Simulation summary

When monoclinic Au3Ag3Sn2 [Pm] is calculated with TPSS, the calculated band gap is 0.00 eV.
When rock-salt zirconium carbide ((110) plane strained biaxially by +1.6%) is calculated with PET-MAD-S 1.6 (machine-learned potential), the V/N is 13.5 Å³/atom. When unstrained ZrC (Fm-3m) is measured, the volume is 12.98 Å³/atom (298 K, diffraction).
When cubic In2SiF6 [Fm-3m] is calculated with SCAN, the calculated E_g (direct) is 4.186 eV.
When tetragonal SrRu2TiO6 [P4/mmm] is calculated with CHGNet 0.3.0 (machine-learned potential), the softest optical mode frequency at q = 0 (negative if unstable) is -302.4 cm⁻¹.
We ran HSE06@PBE on orthorhombic MgCdZn2O4 [Amm2] (+1.5% axial strain along [010] at fixed cross-section) and found that its calculated band gap is 2.21 eV.
When tetragonal NaCuO [I4/mmm] ([100] axis strained uniaxially by -1.5%) is calculated with CHGNet 0.3.0+D3(BJ) (machine-learned potential), the V/N is 14.6 Å³/atom. Experiment gives unstrained NaCuO (I4/mmm) a volume of 15.27 Å³/atom (diffraction).
When monoclinic PdNi3GeSi3 [Pm] ((100) plane strained biaxially by +2%) is calculated with WC, the density of states within about 0.2 eV of the Fermi energy is 0.317 states/eV per atom.
When trigonal InAl2P3 [P3m1] (at the lattice parameters of InAl2As3) is calculated with DFT-PBEsol, the C33 is 111.8 GPa, the C44 is 34.31 GPa, the ν_VRH is 0.181, the polycrystalline longitudinal sound velocity is 5.772 km/s, the transverse acoustic velocity v_T in polycrystalline form is 3.601 km/s and the Debye temperature from elastic constants is 406.2 K.